DFT results

According to PBEsol, trigonal CdS (cadmium sulfide) (P3m1) has an a-axis lattice constant of 4.126 Å, a unit-cell parameter c of 33.66 Å, a ρ of 4.835 g/cm³, an average distance from each atom to its closest neighbor of 2.526 Å and a shortest interatomic distance involving Cd of 2.525 Å. Experimentally, CdS (hexagonal, P63mc) has a density of 4.82 g/cm³ (298 K).
At the r²SCAN level, Sr2ScTaO6 (P4/mmm) (+1% uniaxial strain along [001]) shows an a-axis lattice constant of 4.038 Å, a unit-cell parameter c of 8.256 Å, a ρ of 6.132 g/cm³, an average distance from each atom to its closest neighbor of 2.139 Å, a minimum first-shell distance around Ta of 1.953 Å and a d_max from Ta to its first coordination shell of 2.019 Å.
At the PBEsol level, hexagonal NiMn4C2As (P-6m2) shows an a-axis lattice constant of 2.889 Å, a unit-cell parameter c of 11.54 Å, a ρ of 7.516 g/cm³, an average distance from each atom to its closest neighbor of 2.088 Å, a minimum first-shell distance around C of 1.938 Å and a d_max from C to its first coordination shell of 1.974 Å.
According to r²SCAN, hexagonal Co2Si (dicobalt silicide) (P63/mmc) has an a-axis lattice constant of 3.851 Å, a unit-cell parameter c of 4.830 Å, a ρ of 7.813 g/cm³ and an average distance from each atom to its closest neighbor of 2.287 Å. In the lab, Co2Si (Pnma) shows a density of 7.46 g/cm³ (X-ray).
According to r²SCAN, LaCdIn2Al4 (P4/mmm) has an a-axis lattice constant of 4.794 Å, a unit-cell parameter c of 8.083 Å, a ρ of 5.264 g/cm³, an average distance from each atom to its closest neighbor of 2.837 Å, a minimum first-shell distance around La of 3.595 Å and a d_max from La to its first coordination shell of 4.042 Å.
According to r²SCAN, orthorhombic Sn8AuNi (C222) (-1% isotropic strain within the (001) plane) has an a-axis lattice constant of 6.379 Å, a b of 11.44 Å, a unit-cell parameter c of 6.508 Å, a ρ of 8.426 g/cm³, an average distance from each atom to its closest neighbor of 2.720 Å and a minimum first-shell distance around Sn of 2.685 Å.
At the r²SCAN level, tetragonal Cu12NbTi2 (I4/m) shows an a-axis lattice constant of 5.729 Å, a unit-cell parameter c of 11.42 Å, a ρ of 8.425 g/cm³, an average distance from each atom to its closest neighbor of 2.524 Å, a minimum first-shell distance around Cu of 2.504 Å and a d_max from Cu to its first coordination shell of 2.697 Å.
According to r²SCAN+rVV10, molybdenum trioxide-II (-1.5% isotropic strain within the (001) plane) has an a-axis lattice constant of 3.843 Å, a b of 3.631 Å, a unit-cell parameter c of 7.180 Å, a ρ of 4.901 g/cm³, an average distance from each atom to its closest neighbor of 1.756 Å and a minimum first-shell distance around Mo of 1.673 Å. In experiments on MoO3 (P21/m), a = 3.954, b = 3.687, c = 7.095 Å (on the paper's own axes). In experiments on unstrained MoO3 (orthorhombic, Pnma), the density is 4.69 g/cm³.
According to r²SCAN, HfScRu (Pmmm) (+0.75% uniaxial strain along [010]) has an a-axis lattice constant of 4.554 Å, a b of 4.623 Å, a unit-cell parameter c of 10.70 Å, a ρ of 9.566 g/cm³, an average distance from each atom to its closest neighbor of 2.820 Å and a minimum first-shell distance around Sc of 2.745 Å.
According to r²SCAN, orthorhombic Ga7N3As3Sb (Imm2) has an a-axis lattice constant of 3.666 Å, a b of 3.725 Å, a unit-cell parameter c of 36.84 Å, a ρ of 5.787 g/cm³, an average distance from each atom to its closest neighbor of 2.217 Å and a minimum first-shell distance around As of 2.377 Å.
At the r²SCAN level, WC-type zirconium monotelluride shows an a-axis lattice constant of 3.807 Å, a unit-cell parameter c of 3.869 Å, a ρ of 7.485 g/cm³, an average distance from each atom to its closest neighbor of 2.928 Å and a shortest interatomic distance involving Zr of 2.928 Å. Experimentally, it has a = 3.763, c = 3.862 Å (diffraction).
At the r²SCAN level, Rb2AgF5 (P4/mmm) shows an a-axis lattice constant of 5.984 Å, a unit-cell parameter c of 4.353 Å, a ρ of 3.982 g/cm³, an average distance from each atom to its closest neighbor of 2.274 Å, a minimum first-shell distance around Rb of 2.992 Å and a d_max from Rb to its first coordination shell of 3.037 Å.
At the r²SCAN level, Cs3RhF6 (C2/m) (+2% uniaxial strain along [010]) shows an a-axis lattice constant of 11.41 Å, a b of 6.655 Å, a unit-cell parameter c of 6.810 Å, a ρ of 4.773 g/cm³, an average distance from each atom to its closest neighbor of 2.292 Å and a minimum first-shell distance around Rh of 1.994 Å.
At the HSE06 level, rhombohedral Hg2Mg2S3Te (R3m) shows an a-axis lattice constant of 4.230 Å, a unit-cell parameter c of 41.55 Å, a ρ of 5.211 g/cm³ and an average distance from each atom to its closest neighbor of 2.545 Å.
According to r²SCAN, Cd5Al2 (I4/mmm) (at 2.5 GPa) has an a-axis lattice constant of 3.850 Å, a unit-cell parameter c of 19.26 Å, a ρ of 7.164 g/cm³, an average distance from each atom to its closest neighbor of 2.735 Å and an average distance from the Cd site to its 14 nearest neighbors of 3.238 Å.
According to r²SCAN, orthorhombic Pd2B (Pnnm) (uniaxial strain ε = -1.6% along [010]) has an a-axis lattice constant of 4.775 Å, a b of 5.051 Å, a unit-cell parameter c of 3.164 Å, a ρ of 9.734 g/cm³, an average distance from each atom to its closest neighbor of 2.114 Å and a minimum first-shell distance around B of 2.114 Å. Experimentally, Pd2B (Pnnm) has a = 4.692, b = 5.127, c = 3.11 Å (diffraction, on the paper's own axes). Experimentally, unstrained Pd2B (orthorhombic, Pnnm) has a density of 9.93 g/cm³ (theoretical density from lattice).
At the r²SCAN level, monoclinic TiGa4O8 (C2/m) shows an a-axis lattice constant of 12.26 Å, a b of 3.032 Å, a unit-cell parameter c of 9.518 Å, a ρ of 5.167 g/cm³, an average distance from each atom to its closest neighbor of 1.878 Å and a conventional-cell β of 124.3 degrees.
At the PBEsol level, Pb2STe (P4/mmm) shows an a-axis lattice constant of 4.387 Å, a unit-cell parameter c of 6.210 Å, a ρ of 7.975 g/cm³ and an average distance from each atom to its closest neighbor of 3.102 Å.
According to r²SCAN, rhombohedral VNiLa2O6 (R-3) has an a-axis lattice constant of 5.545 Å, a unit-cell parameter c of 13.30 Å, a ρ of 6.798 g/cm³, an average distance from each atom to its closest neighbor of 2.032 Å, a minimum first-shell distance around O of 1.924 Å and a d_max from O to its first coordination shell of 2.040 Å.
According to r²SCAN+D3(BJ), monoclinic C20H8S2 (P21/c) (at p = 4.5 GPa) (remark: doubtful: two programs disagree under rVV10) has an a-axis lattice constant of 9.488 Å. Measurements on C20H8S2 (P21/c) find a = 9.659, b = 4.373 Å (single crystal, 173 K, single-crystal X-ray diffraction, on the paper's own axes).
According to HSE06, orthorhombic Ti3HfO8 (Immm) (uniaxial strain ε = -0.8% along [100]) has an a-axis lattice constant of 5.990 Å, a b of 6.560 Å, a unit-cell parameter c of 6.615 Å, a ρ of 5.751 g/cm³, an average distance from each atom to its closest neighbor of 1.948 Å and a minimum first-shell distance around O of 1.923 Å.
At the HSE06 level, hexagonal ZnTe (zinc telluride) (P6422) (at p = 6 GPa) shows an a-axis lattice constant of 4.169 Å, a unit-cell parameter c of 9.484 Å, a ρ of 6.734 g/cm³, an average distance from each atom to its closest neighbor of 2.616 Å, a minimum first-shell distance around Zn of 2.616 Å and a d_max from Zn to its first coordination shell of 2.616 Å. Measurements on ZnTe (zincblende, F-43m) at ambient pressure find a density of 5.7 g/cm³.
According to r²SCAN+D3(BJ), trigonal Mo2NbS3Se3 (P3m1) has an a-axis lattice constant of 3.289 Å, a unit-cell parameter c of 18.75 Å, a ρ of 5.842 g/cm³, an average distance from each atom to its closest neighbor of 2.467 Å, a minimum first-shell distance around S of 2.420 Å and a d_max from S to its first coordination shell of 2.443 Å.
According to r²SCAN+D3(BJ), SeS2 (R-3m) has an a-axis lattice constant of 3.533 Å, a unit-cell parameter c of 17.73 Å, a ρ of 3.719 g/cm³, an average distance from each atom to its closest neighbor of 2.511 Å and a shortest interatomic distance involving Se of 2.511 Å.
At the HSE06 level, monoclinic HgPb5S6 (C2/m) (-1.6% isotropic strain within the (001) plane) shows an a-axis lattice constant of 7.146 Å, a b of 12.20 Å, a unit-cell parameter c of 7.398 Å, a ρ of 7.801 g/cm³, an average distance from each atom to its closest neighbor of 2.812 Å and a minimum first-shell distance around Pb of 2.831 Å.
At the r²SCAN level, Cd6LaSc (P4/mmm) shows an a-axis lattice constant of 5.024 Å, a unit-cell parameter c of 7.284 Å, a ρ of 7.752 g/cm³, an average distance from each atom to its closest neighbor of 3.059 Å, a minimum first-shell distance around La of 3.198 Å and a d_max from La to its first coordination shell of 3.642 Å.
At the r²SCAN level, Cd2Hg4Se3S3 (P1) (+2% biaxial strain in the (010) plane) shows an a-axis lattice constant of 7.550 Å, a b of 7.325 Å, a unit-cell parameter c of 7.557 Å, a ρ of 6.690 g/cm³, an average distance from each atom to its closest neighbor of 2.600 Å and a minimum first-shell distance around Se of 2.659 Å.
According to r²SCAN+rVV10, monoclinic Sn3O4 (tritin tetroxide) (P21/c) (-3% isotropic strain within the (100) plane) has an a-axis lattice constant of 8.275 Å, a b of 4.701 Å, a unit-cell parameter c of 5.589 Å, a ρ of 6.437 g/cm³, an average distance from each atom to its closest neighbor of 2.041 Å and a minimum first-shell distance around Sn of 2.023 Å.
According to r²SCAN, trigonal VTiZrN3 (P3m1) (-1.5% isotropic strain within the (11-20) plane) has an a-axis lattice constant of 3.043 Å, a unit-cell parameter c of 7.308 Å, a ρ of 6.489 g/cm³, an average distance from each atom to its closest neighbor of 2.103 Å, a minimum first-shell distance around Zr of 2.201 Å and a d_max from Zr to its first coordination shell of 2.246 Å.
At the r²SCAN level, a sheet of ReMoSe4 shows an a-axis lattice constant of 3.262 Å, a b of 5.798 Å, an average distance from each atom to its closest neighbor of 2.510 Å and a thickness d from the bottommost to the topmost atom of 3.506 Å.
According to r²SCAN, cubic Y4C3 (I-43d) (at p = 1.5 GPa) has an a-axis lattice constant of 7.832 Å, a ρ of 5.416 g/cm³ and an average distance from each atom to its closest neighbor of 2.429 Å.
According to r²SCAN, orthorhombic Ti3WO8 (Immm) (+1.2% isotropic strain within the (001) plane) has an a-axis lattice constant of 6.020 Å, a b of 6.616 Å, a unit-cell parameter c of 6.590 Å, a ρ of 5.763 g/cm³, an average distance from each atom to its closest neighbor of 1.976 Å and a minimum first-shell distance around W of 1.988 Å.